compound  symmetry  case  theory  remark  result  lab value
orthorhombic PbSe  Cmcm  [100] axis strained uniaxially by +1.2%  rev-vdW-DF2  -  average volume per atom 29 Å3/atom  unstrained PbSe (Fm-3m): volume = 28.67 Å³/atom (298 K, diffraction)
monoclinic Ti4CN3  C2/m  -  GFN1-xTB (tight binding)  -  average volume per atom 9 Å3/atom  -
β1-Cu3Al  Fm-3m  -  WC  -  DOS within ~0.2 eV of E_F 0.277 states/eV per atom; Fermi-surface average of v_F 11.60 10⁵ m/s  -
tetragonal LiYHfZrO6  I-4  -  GGA-PBE  -  electron band mass 1.24 m_e  -
layered LiNbO2  -  -  PET-OMat-S (machine-learned potential)  -  average volume per atom 10 Å3/atom  volume = 9.66 Å³/atom (diffraction)
MoSi2-type OsAl2  -  +0.8% (001) biaxial strain  HSE06+D3(BJ)+SOC  -  calculated direct band gap 1.888 eV  -
cubic Mg2Ge  -  -  GGA-PBEsol  -  Hill shear modulus 43.92 GPa; E_VRH 103.1 GPa; C11 112.4 GPa; C12 22.72 GPa; C44 43.31 GPa; Poisson's ratio from the Hill-averaged bulk and shear moduli 0.173  shear modulus = 46.8 GPa (Voigt average from measured stiffnesses), C11 = 117.9 GPa (sound velocities), C12 = 23 GPa (sound velocities), C44 = 47 GPa (single crystal, 298 K, adiabatic)
tetragonal YBi2O4Cl  P4/mmm  [001] axis strained uniaxially by +2.25%  GGA-PBEsol  -  electron band mass 0.24 m_e  -
Cu  -  -  GGA-PBE  -  average volume per atom 12 Å3/atom  volume = 11.60 Å³/atom (diffraction)
tetragonal HfZr2GeO8  P-4m2  under 10 GPa  HSE06@PBE  -  calculated direct band gap 2.499 eV  -
tetragonal CaPbTi2O6  P4mm  [110] axis strained uniaxially by -0.75%  GGA-PBE  -  average volume per atom 13 Å3/atom  -
cubic Ti3CrN4  Pm-3m  -  GGA-PBE  doubtful: it includes the strain energy of another functional's geometry  formation energy per atom -1.4 eV/atom  -
monoclinic Bi4P3Cl3  C2/m  -1.5% (001) biaxial strain  PBE+D3(BJ)  -  average volume per atom 25 Å3/atom  -
trigonal InAl2N3  P3m1  -  GGA-PBEsol  -  electron band mass 0.19 m_e  -
trigonal Mo2S3Se  P3m1  [11-20] axis strained uniaxially by +1%  PBE+D3(BJ)  doubtful  low-frequency dielectric constant 14  -
monoclinic Cs5RbBr6  P2/m  [100] axis strained uniaxially by -0.8%  GGA-PBE  -  average volume per atom 41 Å3/atom  -
monoclinic Ti3CoSi3Ge  Pm  -  r2SCAN meta-GGA  doubtful: it includes the strain energy of another functional's geometry  formation energy per atom -0.5 eV/atom  -
monoclinic Hg3PbTe4  Cm  -  MACE-MPA-0 (machine-learned potential)  -  lowest Γ-point phonon frequency excluding acoustic modes (imaginary reported as negative) 18.67 cm^-1  -
hexagonal BaCl2  P-62m  -  PET-OMAD-S (machine-learned potential)  -  C44 16.76 GPa  -
CuAu-ordered Ga2AsSb  -  -  GGA-PBEsol  doubtful  Hill shear modulus 32.11 GPa; E_VRH 81.59 GPa; C11 102.0 GPa; C12 32.81 GPa; C13 42.27 GPa; C33 94.18 GPa  -
rhombohedral In4Ga3PAs6  R3m  [0001] axis strained uniaxially by -0.5%  r2SCAN meta-GGA  -  average volume per atom 26 Å3/atom  -
Pt2Ni2GeSi3  Pm  +1.6% biaxial strain in the (001) plane  PET-OMat-S (machine-learned potential)  -  average volume per atom 14 Å3/atom  -
InGaAlP3  P3m1  +1% biaxial strain in the (0001) plane  GFN1-xTB (tight binding)  -  energy relative to the unstrained structure 1.878 meV/atom; mean in-plane stress σ_∥ (positive = tensile) 1.304 GPa  -
orthorhombic SnSiO4  Cmmm  +0.8% (001) biaxial strain  GGA-PBE  without LO-TO splitting  highest Γ-point phonon frequency 792 cm^-1  -